DFT results

With rev-vdW-DF2, we obtain for 3R-MoSe2 [R3m] (-1.5% biaxial strain in the (0001) plane) a lowest optical phonon frequency at Γ (imaginary shown as negative) of 164.4 cm^-1.
With RPBE, we obtain for C15 MgZn₂ [Fd3̄m, no. 227] (R32 phase prior to relaxation) (remark: doubtful: it includes the strain energy of another functional's geometry) a heat of formation of -0.09 eV/atom. Experiment gives MgZn2 (P63/mmc) a formation enthalpy of -32.7 kJ/mol (298 K, tin solution calorimetry).
With SevenNet-0 (machine-learned potential), we obtain for L12 MnNi₃ a volume per atom of 11.3 Å³ per atom. In experiments on it, the volume is 11.60 Å³/atom (diffraction).
With GGA-PBE, we obtain for hexagonal LiPd [P6̄m2, no. 187] ((101̄0) biaxial strain, ε = +1.5%) a density of states within about 0.2 eV of the Fermi energy of 0.333 states/eV per atom, a ⟨v_F⟩ of 7.242 10⁵ m/s, a ΔE vs. the undeformed cell of 2.403 meV/atom and a mean in-plane stress σ_∥ (positive = tensile) of 1.908 GPa.